Computed values

Q: What does HISS give for Li2PbF6 (P321)?
A: The theoretical E_g (direct) is 6.440 eV.

Task: estimate the r²SCANh result for Sr2ZrTiN4 (P4mm).
Answer: theoretical E_g (direct) 1.940 eV

Q: What does DFT-r2SCAN give for Ta3Fe (Pm-3n)?
A: The average volume per atom is 16.1 Å3/atom.

Task: estimate the DFT-r2SCAN result for antifluorite magnesium germanide (Fm-3m).
Answer: lowest zone-centre optic mode frequency (negative when imaginary) 221.9 1/cm

Task: estimate the DFT-PBEsol result for vanadium monoselenide (Cmcm).
Answer: average volume per atom 16.7 Å3/atom
In the lab, VSe (P63/mmc) shows a volume of 16.59 Å³/atom (diffraction).

Task: estimate the DFT-HSE06 result for barium zirconium selenide (I4/mcm) (remark: doubtful: two programs disagree under PBEsol).
Answer: Hill-averaged shear modulus G_H 26.74 GPa, Young's modulus (Voigt–Reuss–Hill average) 70.35 GPa, elastic stiffness coefficient c44 16.87 GPa, Voigt-Reuss-Hill Poisson ratio ν_VRH 0.316, speed of sound (longitudinal, polycrystalline) 4.251 km s⁻¹ and isotropic aggregate V_S 2.207 km s⁻¹

Task: estimate the DFT-PBEsol result for Au7Li (I4/mmm).
Answer: formation energy per atom -0.18 eV/atom

Q: What does DFT-PBEsol give for Sr4Ca4Mg3Ag (P1) (at 4 GPa) (remark: doubtful: the cells may differ in a second way, such as a distortion that only some of them made, so their differences needn't come from the stated change)?
A: The average volume per atom is 31.3 Å3/atom.

Q: What does SevenNet-0+D3(BJ) (machine-learned potential) give for AlGaPbBr6 (R3) (+0.5% uniaxial deformation along [11-20])?
A: The strain energy E_s is 0.025 meV per atom and the uniaxial stress σ (positive in tension) is 0.057 GPa.

Task: estimate the DFT-PBEsol result for L12 TiPd3 (biaxially strained by -1.2% in the (111) plane) (remark: without LO-TO splitting).
Answer: highest Γ-point phonon frequency 237 1/cm

Q: What does DFT-r2SCAN give for Cs4Na4Tl4BiSb3 (R3m)?
A: The average volume per atom is 40.2 Å3/atom.

Task: estimate the DFT-HSE06 result for PTO (Amm2).
Answer: electron effective mass 0.81 m_0

Task: estimate the DFT-PBEsol result for Co5Zn3 (Cmmm).
Answer: ρ 9.045 g/cm^3, mean nearest-neighbour (NN) spacing 2.481 Å, lattice constant a 7.013 Å, cell length b 7.207 Å, c 3.566 Å and mean distance between the cobalt site and the 12 closest atoms 2.513 Å

Q: What does DFT-HSE06 give for Sr3SnGe5P6 (Cm) (on the lattice of Ca3SnGe5P6) (remark: doubtful: so small a gap may close between the k-points)?
A: The theoretical bandgap energy is 0.02 eV.

Q: What does DFT-PBEsol give for Y2LuZn6Al6 (Fmmm)?
A: The average volume per atom is 17.7 Å3/atom.

Task: estimate the DFT-r2SCAN result for BaCu2O3 (Cmmm) ((001) biaxial strain, ε_∥ = +1%, ε_⊥ = 0).
Answer: average DOS within approximately ±0.2 eV of the Fermi level 0.300 states/eV per atom, strain energy E_s 2.888 meV per atom and mean in-plane stress σ_∥ (positive = tensile) 3.442 GPa

Task: estimate the SCAN+rVV10 result for Ni5PtAl2 (I4/mmm).
Answer: average DOS within approximately ±0.2 eV of the Fermi level 0.487 states/eV per atom, spin polarisation of the electronic states near the Fermi level -58.45 % and maximum site-projected spin moment 0.445 μ_B

Q: What does r²SCAN+D3(BJ) give for C10H8Cl2CuI2N2 (P-1) (+1.5% uniaxial strain along [100])?
A: The lattice constant a is 4.097 Å, the cell length b is 8.342 Å, the c is 10.04 Å, the ρ is 2.678 g/cm^3, the mean nearest-neighbour (NN) spacing is 1.341 Å and the minimum first-shell distance around C is 1.081 Å.
Experimentally, C10H8Cl2CuI2N2 (P-1) has a = 4.01, b = 8.489, c = 10.14 Å (single crystal, 120 K, single-crystal X-ray diffraction, on the paper's own axes).

Task: estimate the DFT (LDA) result for Li4HF3 (Pm-3m) (+1.5% uniaxial strain along [111]).
Answer: m_h* (harmonic average over directions) 1.844 m_0, strain energy E_s 0.382 meV per atom and uniaxial stress σ (positive in tension) 2.121 GPa

Q: What does DFT-r2SCAN give for Au6BBi2 (Fm-3m) (cell parameters taken from Pd6BBi2)?
A: The bulk elastic modulus is 239 GPa.

Q: What does DFT-HSE06 give for CaYCo2Al (Imm2) (remark: doubtful: it relaxed to a cell whose proportions differ from the given one's by over 8%)?
A: The bulk elastic modulus is 79 GPa.

Task: estimate the MVS result for CaAgSb (Pnma).
Answer: E_onset (α = 10 μm⁻¹) 1.955 eV, R(589 nm) 42.12 %, index of refraction n for 589 nm light 4.530, Im(ñ) at 589 nm 0.852, index of refraction n for 193 nm light 1.389 and Im(ñ) at 193 nm 1.668

Task: estimate the DFT-r2SCAN result for rock salt vanadium nitride (at 4 GPa).
Answer: lattice constant a 4.090 Å, ρ 6.305 g/cm^3, mean nearest-neighbour (NN) spacing 2.045 Å, minimum first-shell distance around N 2.045 Å, longest N bond length in the first coordination shell 2.045 Å and ΔV/V -1.163 %
Experimentally, VN (Fm-3m) at ambient pressure has a = 4.139 Å (powder) and a density of 6.13 g/cm³ (298 K).

Q: What does DFT-PBEsol give for FeCo2Ni (P4/mmm)?
A: The average DOS within approximately ±0.2 eV of the Fermi level is 0.933 states/eV per atom, the average Fermi velocity is 3.263 10⁵ m/s, the spin polarisation of the electronic states near the Fermi level is -56.00 %, the Hill-averaged shear modulus G_H is 107.2 GPa, the Young's modulus (Voigt–Reuss–Hill average) is 278.4 GPa and the elastic stiffness coefficient c11 is 309.5 GPa.

Task: estimate the DFT-PBEsol result for PtSbSe (P3m1).
Answer: average volume per atom 21.3 Å3/atom

Task: estimate the DFT-HSE06 result for IrIn2 (Fddd) (-1.5% uniaxial deformation along [100]).
Answer: average DOS within approximately ±0.4 eV of the Fermi level 0.393 states/eV per atom, strain energy E_s 2.063 meV per atom and uniaxial stress σ (positive in tension) -2.158 GPa

Q: What does r²SCAN+rVV10 give for W3Se2Te4 (P3m1) (+0.8% uniaxial deformation along [1-100])?
A: The average volume per atom is 24.9 Å3/atom.

Q: What does DFT-PBEsol give for Pb4SrTe5 (R-3m)?
A: The average volume per atom is 34.1 Å3/atom.

Task: estimate the DFT-r2SCAN result for YTiF6 (Fm-3m).
Answer: formation energy per atom -4.00 eV/atom

Q: What does PBEsol+DMFT give for Co2CuIn2 (I4/mmm) (+1.2% uniaxial deformation along [100])?
A: The largest local d moment surviving at long times in the paramagnet is 1.000 μ_B, the largest instantaneous d-shell magnetic moment is 1.615 μ_B and the quasiparticle mass renormalization is 3.171.

Task: estimate the r²SCAN+rVV10 result for RhCu4Ag4 (I4/mmm) (remark: doubtful: it includes the strain energy of another functional's geometry).
Answer: formation energy per atom 0.16 eV/atom

Q: What does DFT-PBEsol give for FeTlO3 (R-3) (shear strain of +1.5% between the [1-100] and [11-20] directions)?
A: The R(589 nm) is 35.30 %, the index of refraction n for 589 nm light is 2.575, the Im(ñ) at 589 nm is 1.772, the index of refraction n for 193 nm light is 1.487 and the Im(ñ) at 193 nm is 1.540.